Calculated properties

crystal, space group, system, experiment, theory, remark, result
WTa, Cmmm, "(100) surface, 12.8 Å film", -, PBEsol, -, average nearest-neighbor distance ⟨dNN⟩ 2.704 Å; extent of the slab's atomic coordinates along the surface normal 11.10 Å; shortest nearest-neighbor distance 2.624 Å
(112̄0)-oriented Sn₂SeTe surface, R3̄m, 4.3 Å film, -, PET-OMat-S (machine-learned potential), -, surface energy 0.14 J m-2
PdPtSi₂, Pmc2₁, -, -, PET-OMat-S (machine-learned potential), -, cell volume per atom 15.2 Å³ per atom
Al₂Ga₃InN₆, Cm, "neutral Al-on-Ga antisite defect (Al_Ga) (site 1 of 3), 36-atom cell", -, PBEsol+D3, -, calculated maximum bandgap in the neighbourhood of the Fermi energy 1.974 eV; calculated HOMO-LUMO energy gap ΔEHL 1.974 eV
Ge₃Si₃N₈, R3, "N-site C (C_N) (next to 1 Ge and 2 Si), 12.5% C", -, PBEsol, doubtful, M_tot per cell 0.200 μB; largest atomic spin magnetic moment 0.072 μB
(001)-oriented PdFeSi₂ surface, P2₁, 9.3 Å film, -, LDA, doubtful, electron work function 4.86 eV
Na₄SeSO₈, F222, "O-site N (N_O) (4-fold site), 1 in 16", -, r²SCAN+D3(BJ)-ATM, -, M_tot per cell 1 μB; largest atomic spin magnetic moment 0.557 μB
(112̄0)-oriented GaInBAs₃ surface, P3m1, 7.9 Å film, -, PET-MAD-S 1.6 (machine-learned potential), -, surface energy 0.39 J m-2
AgLi₃, Fm3̄m, "neutral Li-on-Ag antisite defect (Li_Ag), 32-atom cell, Ag-rich", -, optB88-vdW, doubtful: it includes the strain energy of another functional's geometry, defect formation enthalpy ΔHf 1.19 eV
NaH₄PO₅, P2₁/m, -, -, SevenNet-0+D3(BJ) (machine-learned potential), -, Debye characteristic temperature from elastic data 441.1 K
(100)-oriented SnRh₂Ir surface, I4/mmm, 7.9 Å film, -, PBEsol, -, DOS near EF (about ±0.2 eV) 0.889 states/eV per atom
(010)-oriented AlIn₂As₂Sb surface, Imm2, 8.6 Å film, -, PBE, -, IP 4.55 eV
HfSiC2, P3m1, "(11-20) surface, 6.7 Å film", -, r2SCAN, -, average nearest-neighbor distance ⟨dNN⟩ 1.900 Å; extent of the slab's atomic coordinates along the surface normal 5.330 Å; shortest nearest-neighbor distance 1.784 Å
VTaO₅, P2/m, -, VTaO5 (Pnma): volume 16.19 Å³/atom (diffraction), r2SCAN, -, cell volume per atom 15.2 Å³ per atom
Na₃K₃B₂S₆, P1̄, "neutral S vacancy defect (Vac_S) (site 2 of 3), 28-atom cell, from the pure elements", -, LDA, doubtful: it includes the strain energy of another functional's geometry, defect formation enthalpy ΔHf 4.02 eV
SiO2, P21, "(100) surface, 4.3 Å film", SiO2 (amorphous): mean surface energy 0.27 J/m² (surface enthalpy), LDA, doubtful: it includes the strain energy of another functional's geometry, surface energy 0.67 J m-2
(100)-oriented GeSc₂Se₂Te₂ surface, Imm2, 5.6 Å film, -, LDA, -, IP 4.85 eV
Zn₄ScNaN₄, P2/m, "neutral Zn vacancy defect (Vac_Zn) (4-fold site), 30-atom cell", -, HSEsol, "doubtful: the moment doesn't fit the electron count, so bands are partly filled on this k-mesh", calculated maximum bandgap in the neighbourhood of the Fermi energy 1.060 eV; calculated HOMO-LUMO energy gap ΔEHL 0.000 eV; M_tot per cell 1.252 μB; largest atomic spin magnetic moment 0.458 μB
iron(II) selenide, P4/nmm, -, -, PBE, doubtful, DOS near EF (about ±0.2 eV) 0.755 states/eV per atom; average electron speed at the Fermi level 2.499 10⁵ m/s
(100)-oriented TiLaLiO₄ surface, P4/nmm, 9.4 Å film, -, PBE, -, average nearest-neighbor distance ⟨dNN⟩ 2.022 Å; extent of the slab's atomic coordinates along the surface normal 8.149 Å; shortest nearest-neighbor distance 1.766 Å
LaPd2As2, I4/mmm, "(100) surface, 10.6 Å film", -, r²SCAN+SOC, -, electron work function 3.87 eV
AlIn₅As₆, P1, "In-site Sn (Sn_In) (site 2 of 5), 1 in 10", -, r2SCAN, doubtful, substitutional energy 1.14 eV
W₂Se₃S, Cm, "2D sheet, 1 layer", -, HSE06@PBE, -, calculated minimum direct energy gap 2.174 eV
wurtzite AlAs, P63mc, "(10-10) surface, 10.5 Å film", -, PBE, -, surface energy 0.62 J m-2
trigonal Te, P3121, "(0001) surface, 15.9 Å film", Te (P3121): work function 5 eV (photoelectric), LAK, -, electron work function 4.37 eV
VCu₃Se₂S₂, Cmm2, -, -, r2SCAN, doubtful: it includes the strain energy of another functional's geometry, enthalpy of mixing ΔH_mix from the P4̄3m end members Cu₃VS₄ and Cu₃VSe₄ -2.508 meV atom⁻¹
Nb₂TaHfN₄, Pmm2, "neutral Hf vacancy defect (Vac_Hf), 32-atom cell, from the pure elements", -, vdW-DF-C09, doubtful: it includes the strain energy of another functional's geometry, defect formation enthalpy ΔHf 2.82 eV
In₃Se₂S, Cm, -, -, PBE+D3(BJ), -, calculated minimum direct energy gap 0.465 eV
(112̄0)-oriented Al₂PSb surface, P3m1, 18.4 Å film, -, PET-OMat-S (machine-learned potential), -, surface energy 0.41 J m-2
zinc metavanadate, C2, "neutral interstitial H (Hᵢ), 36-atom cell, from the pure elements", -, vdW-DF2, doubtful: it includes the strain energy of another functional's geometry, defect formation enthalpy ΔHf -0.14 eV
(110)-oriented AlCuTi₂ surface, Pmmm, 9.2 Å film, -, r2SCAN, -, average nearest-neighbor distance ⟨dNN⟩ 2.653 Å; extent of the slab's atomic coordinates along the surface normal 7.208 Å; shortest nearest-neighbor distance 2.624 Å
(001)-oriented Na₄OBr₂ surface, I4/mmm, 14.5 Å film, -, HSE06@PBE, -, IP 5.43 eV